DFT results

crystal; symmetry; case; theory; remark; result; experimental value
δ′-NbN; P63/mmc; -; LDA; -; near-Fermi-level density of states (DOS, window half-width ≈ 0.2 eV) 0.204 states/eV per atom; -
iron(II) chloride (FeCl2); Fm-3m; -; rev-vdW-DF2; not the ground state; volume 19.3 Å^3/atom; FeCl2 (R-3m): volume = 21.91 Å³/atom (diffraction)
In3GaSbAs3; Pmm2; +2% biaxial strain in the (001) plane; PBEsol; -; volume 28.8 Å^3/atom; -
MoFe2B4; Immm; uniaxial [010] strain of -0.5%; PBEsol; -; volume 8.1 Å^3/atom; unstrained MoFe2B4 (Immm): volume = 8.47 Å³/atom (diffraction)